DFT results

crystal & space group & case & method & remark & result & lab value \\
\hline
trigonal AuBiTe$_2$ & P3m1, trigonal & - & revPBE & - & density of states within about 0.2 eV of the Fermi level 0.272 states/eV per atom & - \\
GaCl3 & - & sheet & hybrid DFT (HSE06) & - & calculated band gap 5.34 eV & - \\
cubic HfPtSi & F$\bar{4}$3m, cubic & - & DFT (PBEsol) & - & bulk modulus 177 GPa & - \\
tetragonal CdO$_4$Pb$_2$Zn & P4mm, tetragonal & P = 3 GPa & HSE06@PBE & - & calculated band gap 1.44 eV & - \\
rhombohedral In$_2$SeTe & R3m, rhombohedral & - & PBE+D3(BJ) & - & shear modulus (Hill average) 13.51 GPa; Young's modulus (Hill average) 34.42 GPa; elastic constant C11 56.29 GPa; elastic constant C12 17.85 GPa; elastic constant C13 13.98 GPa; elastic constant C33 33.13 GPa & - \\
orthorhombic CoCu & Cmmm, orthorhombic & P = 20 GPa & DFT (PBEsol) & - & density of states within about 0.2 eV of the Fermi level 0.946 states/eV per atom; mean Fermi velocity 3.358 10⁵ m/s; spin polarisation near the Fermi level -65.50 %; largest spin moment on one atom 1.599 μB & - \\
orthorhombic Al$_6$Fe$_2$HfNb$_2$ & Pmmn, orthorhombic & - & DFT (PBE) & - & formation energy -0.33 eV/atom & - \\
tetragonal BaF$_4$Sr & P4/nmm, tetragonal & +1% equibiaxial strain in (001), other strain components zero & DFT (PBEsol) & - & lowest optical phonon at the zone centre (negative if imaginary) 62.53 cm⁻¹; mean electronic relative permittivity 2.340; long-wavelength refractive index (mean over directions) 1.530; birefringence (extraordinary less ordinary index) -0.001 & - \\
Fe2BiAlO6 & R3, rhombohedral & +1.5% uniaxial strain along [0001] & SCAN & - & mean electron effective mass 1.76 m_e & - \\
CuZnSn2O6 & R3 & at 8 GPa & PBE+D3 & - & net magnetic moment 0.10 μB/atom & - \\
tetragonal SbTeTh & P4/nmm, tetragonal & - & AM05 & - & volume 28.9 Å³/atom & - \\
ZnTe & F-43m & at 2 GPa & DFT (PBE) & doubtful & static dielectric constant 11.4 & ZnTe (F-43m) at ambient pressure: static permittivity = 10.1 \\